First-principles data

When cubic Fe<sub>3</sub>As [#223] is calculated with LDA, the computed bandgap energy is 0.00 eV.

We ran rSCAN on orthorhombic Al<sub>4</sub>N<sub>3</sub>P [#38] and found that its electronic DOS in a window of about ±0.2 eV centered on the Fermi energy is 0.025 states/eV per atom.

When cubic Sc<sub>4</sub>NO<sub>3</sub> [#221] is calculated with PBEsol, the Voigt-Reuss-Hill Poisson ratio ν<sub>VRH</sub> is 0.227, the longitudinal wave speed c<sub>L</sub> in a polycrystal is 9.059 km/s, the isotropic aggregate V<sub>S</sub> is 5.386 km/s and the θ<sub>D</sub> from elastic constants is 802.9 K.

We ran PBEsol on orthorhombic Zr<sub>3</sub>Co<sub>3</sub>Zn<sub>2</sub>Hg [#40] (ordered Pm structure with 67% unlike-atom pairs) and found that its electronic DOS in a window of about ±0.4 eV centered on the Fermi energy is 0.845 states/eV per atom, its spin polarization around the Fermi energy is -2.88 %, its largest atomic spin magnetic moment is 0.387 Bohr magnetons and its total energy with respect to the Amm2 configuration with 33% unlike-atom pairs is 15.70 meV atom⁻¹.

When cubic FePt [#221] is calculated with SevenNet-l3i5 (machine-learned potential) (remark: not the ground state), the enthalpy of formation is -0.17 eV per atom. When FePt (P4/mmm) is measured, the formation enthalpy is -46 kJ/mol (high-temperature direct synthesis calorimetry).

We ran r²SCAN50 on triclinic ordered BeSn<sub>0.5</sub>Ge<sub>0.5</sub>P<sub>0.5</sub>As<sub>1.5</sub> [#1] (at a pressure of 1.5 GPa) and found that its computed direct band gap is 3.528 eV.

When hexagonal LuCo<sub>3</sub>CuC [#191] (-0.8% strain applied along the [0001] axis) is calculated with PBEsol, the mean atomic volume is 11.5 A^3/atom.

We ran r²SCAN+D3(BJ) on trigonal SnZnTe<sub>2</sub> [#156] and found that its C<sub>33</sub> is 27.17 GPa, its C<sub>44</sub> is 7.83 GPa and its Voigt-Reuss-Hill Poisson ratio ν<sub>VRH</sub> is 0.276.

When CdZnGeSe4 [I-4] (-4.5% biaxial strain in the (001) plane) is calculated with r2SCAN (remark: doubtful), the directionally averaged hole effective mass (harmonic mean) is 0.726 m₀.

We ran PBEsol on perovskite TlMnF<sub>3</sub> (-2% strain applied along the [001] axis) and found that its largest atomic spin magnetic moment is 4.472 Bohr magnetons, its MAE per atom (> 0 for easy axis) is 0.002 meV atom⁻¹, its magnetocrystalline anisotropy energy density (positive for an easy axis) is 0.021 MJ/m³, its orbital magnetic moment of the most magnetic element is -0.001 Bohr magnetons, its E(ε) − E(0) is 1.877 meV atom⁻¹ and its uniaxial stress σ (positive in tension) is -1.829 GPa. Experimentally, unstrained TlMnF3 (Pm-3m) has an ordered moment of 4.9 μB (for Mn, neutron powder diffraction).

When rhombohedral NiTiO<sub>3</sub> [#146] is calculated with r2SCAN, the electron effective mass m* is 4.16 m₀.

We ran r2SCAN on cubic NbV<sub>4</sub>Co [#216] (remark: doubtful) and found that its G<sub>VRH</sub> is 54.93 GPa, its Hill Young's modulus E<sub>H</sub> is 149.4 GPa, its C<sub>11</sub> is 248.7 GPa, its C<sub>12</sub> is 142.1 GPa, its C<sub>44</sub> is 56.04 GPa and its Voigt-Reuss-Hill Poisson ratio ν<sub>VRH</sub> is 0.360.